Calculated properties

Compound, Space group, Method, Remark, net magnetisation per formula unit [μ_B], Largest atom-resolved magnetic moment [μ_B], lab value
WCl3 (tungsten(III) chloride), "R-3, No. 148", rev-vdW-DF2, has imaginary modes; open d shells are described poorly without a U; only collinear orders in a small cell were searched, 0.00, 0.35, -
HfBr3 (hafnium tribromide), "P6_3/mcm, No. 193", r2SCAN+rVV10//rev-vdW-DF2, has imaginary modes; open d shells are described poorly without a U; only collinear orders in a small cell were searched, 0.15, 0.12, -
NiF3 (nickel trifluoride), "R-3, No. 148", RPBE//rev-vdW-DF2, open d shells are described poorly without a U; only collinear orders in a small cell were searched, 1, 1.38, -
MoOCl3 (molybdenum oxytrichloride), "P2_1/c, No. 14", optB88-vdW//rev-vdW-DF2, has imaginary modes; open d shells are described poorly without a U; only collinear orders in a small cell were searched, 0.00, 0.78, -
Co3B (tricobalt boride), "Pnma, No. 62", RPBE//rev-vdW-DF2, only collinear orders in a small cell were searched, 3.57, 1.23, "ordered moment 1.116 μB (for Co, saturation magnetization)"
rhombohedral boron subnitride B13N2, -, rev-vdW-DF2, has imaginary modes; only collinear orders in a small cell were searched, 0.88, 0.35, -
O1-CoO2, P-3m1, rev-vdW-DF2, has imaginary modes; open d shells are described poorly without a U; only collinear orders in a small cell were searched, 0.78, 0.59, -
Zn3V, "Pm-3m, No. 221", r2SCAN+rVV10//rev-vdW-DF2, only collinear orders in a small cell were searched, 1.13, 1.19, -
PdF2 (palladium(II) fluoride), "Pbca, No. 61", r2SCAN+rVV10//rev-vdW-DF2, open d shells are described poorly without a U; only collinear orders in a small cell were searched, 0.00, 1.46, -
VO3, C2/m, r2SCAN+rVV10//rev-vdW-DF2, has imaginary modes; open d shells are described poorly without a U; only collinear orders in a small cell were searched, 0.50, 0.99, -
CdCl2-type CoCl2, R-3m, RPBE//rev-vdW-DF2, open d shells are described poorly without a U; only collinear orders in a small cell were searched, 0.00, 2.53, "ordered moment 3.1 μB (rhombohedral, for Co, neutron diffraction)"
NiBr2 (nickel bromide), "R-3m, No. 166", RPBE//rev-vdW-DF2, open d shells are described poorly without a U; only collinear orders in a small cell were searched, 0.00, 1.40, ordered moment 2 μB (for Ni)
Ta3O8, "Pmma, No. 51", optB88-vdW//rev-vdW-DF2, open d shells are described poorly without a U; only collinear orders in a small cell were searched, 0.83, 0.18, -
Al3Hf5, "P6_3/mcm, No. 193", r2SCAN+rVV10//rev-vdW-DF2, has imaginary modes; only collinear orders in a small cell were searched, 0.69, 0.20, -
V6O13 (hexavanadium tridecaoxide), "C2/m, No. 12", rev-vdW-DF2, open d shells are described poorly without a U; only collinear orders in a small cell were searched, 3.87, 0.90, -
"Pt3O4 (platinum(II,IV) oxide)", "Pm-3n, No. 223", r2SCAN+rVV10//rev-vdW-DF2, open d shells are described poorly without a U; only collinear orders in a small cell were searched, 0.26, 0.06, -